Calculated properties

PET-OMat-S (machine-learned potential) predicts that Ni2InBi (space group No. 99) has a ΔHf of 0.14 eV per atom.
BLYP gives SnPb3SSe3 (space group No. 107) a ΔHf of -0.57 eV per atom.
PET-OMat-S (machine-learned potential) predicts that Ba2CdBi2 (space group No. 36) has a ΔHf of -0.74 eV per atom.
GGA-PBEsol predicts that LaAuZn2Si (space group No. 44) has a ΔHf of -0.58 eV per atom.
MS-B86bl gives FeZn2Al3Ga3 (space group No. 189) (remark: doubtful: it includes the strain energy of another functional's geometry) a ΔHf of -0.05 eV per atom.
PET-MAD-S 1.6 (machine-learned potential) predicts that BaSrPb2Se4 (space group No. 10) has a ΔHf of -1.53 eV per atom.
HSE gives Na4AgI5 (space group No. 166) a ΔHf of -1.24 eV per atom.
SevenNet-l3i5 (machine-learned potential) predicts that V2Mo2SeTe7 (space group P3m1) (remark: doubtful: it includes the strain energy of another functional's geometry) has a ΔHf of -0.35 eV per atom.
DFT-LDA predicts that Ir2Bi5O12 (space group No. 12) (remark: doubtful: it includes the strain energy of another functional's geometry) has a ΔHf of -1.39 eV per atom.
PET-OMat-S (machine-learned potential) predicts that CaHf2Pt3 (space group No. 123) has a ΔHf of -1.04 eV per atom.
r²SCAN predicts that Ti3NO2 (space group No. 164) has a ΔHf of -2.38 eV per atom.
DFT-LDA predicts that Pb3Sn2S2Te3 (space group R3m) has a ΔHf of -0.46 eV per atom.
As measured, TaB2 (P6/mmm) has a formation enthalpy of -188.7 kJ/mol, or -0.6519 eV/atom (298 K, fluorine bomb calorimetry). DFT-LDA gives AlB2-type TaB2 a ΔHf of -0.72 eV per atom.
GGA-PBEsol predicts that MgCd3STe3 (space group No. 156) has a ΔHf of -0.57 eV per atom.
HSE gives TiIrCoAl (space group No. 216) (remark: doubtful: it includes the strain energy of another functional's geometry) a ΔHf of -1.07 eV per atom.
HSE predicts that WAs4 (space group No. 15) (remark: doubtful: it includes the strain energy of another functional's geometry) has a ΔHf of 0.03 eV per atom.